rSCAN gives orthorhombic barium silicide a calculated minimum direct energy gap of 1.120 eV. In the lab, BaSi2 (Pnma) shows a smallest direct gap of 1.39 eV (film, 500 nm, 295 K, direct absorption edge from photocurrent spectrum). DD-r²SCANH predicts that zinc monoselenide (applied [110]–[001] shear of +1.2%) has a calculated minimum direct energy gap of 2.563 eV. Experimentally, unstrained ZnSe (sphalerite, F-43m) has a band gap of 2.58 eV (at Γ). vdW-DF3-opt2 predicts that C4H10N2S4 (space group P21/c) has a calculated minimum direct energy gap of 0.673 eV. HSE06 predicts that ZnWO4 (space group I41/a) has a calculated minimum direct energy gap of 3.818 eV. PBE0-1/3 predicts that Ca2BiInS5 (space group Cmc21, orthorhombic) (pressure: 6 GPa) has a calculated minimum direct energy gap of 3.876 eV. r²SCAN+D3(BJ) predicts that beta-TeO2 (space group Pbca) (+1.6% uniaxial strain along [001]) has a calculated minimum direct energy gap of 2.575 eV. In experiments on unstrained TeO2 (Pbca), the optical gap is 3.7 eV (optical absorption). r²SCAN+SOC predicts that Li2CdSTe (space group P3m1, trigonal) ((0001)-plane biaxial strain: +3%) has a calculated minimum direct energy gap of 1.924 eV. rSCAN predicts that RbAuF6 (space group R-3, rhombohedral) (+1% equibiaxial strain in (0001), other strain components zero) has a calculated minimum direct energy gap of 2.852 eV.